crystal	space group	case	method	remark	result	measured
trigonal CaPdSn	P31m	Ag dopant on a Pd site (next to 6 Ca and 3 Sn), 1/9 substitution	SOGGA	-	electronic density of states near the Fermi level (within about 0.4 eV) 0.518 states/eV per atom	-
orthorhombic Li2SiO3	Cmc21	-	DFT-PBEsol	-	computed energy gap 5.15 eV	-
rhombohedral LuLaO2	R-3m	(11-20) surface, t_film = 6.7 Å	DFT-r2SCAN	-	specific surface energy 1.53 J/m²	-
double perovskite Ca2CrSbO6	-	-	HSE12s	-	largest local spin magnetic moment μ_spin 2.640 μ_B	ordered moment = 2.6 μB (for Cr, low-temperature neutron powder diffraction)
ZrTi2PdO	I4/mcm	C substituting for O, 1 in 6	DFT-HSE06	-	energy of substitution 3.18 eV	-
tetragonal TiRu5Al4	P4/mmm	neutral vacancy on the Ru sublattice (site 1 of 3), 40-atom host supercell, chemical potentials taken from the elemental phases	SOGGA	doubtful: it includes the strain energy of another functional's geometry	formation energy 1.52 eV	-
hexagonal Ti3Rh2In3	P-62m	-	WC	-	electronic density of states near the Fermi level (within about 0.4 eV) 0.685 states/eV per atom	-
tetragonal Hf2Zr2O	P4/mmm	neutral vacancy on the Hf sublattice (14-fold site), calculated in a cell of 40 atoms	BEEF-vdW	-	electronic density of states near the Fermi level (within about 0.4 eV) 0.851 states/eV per atom	-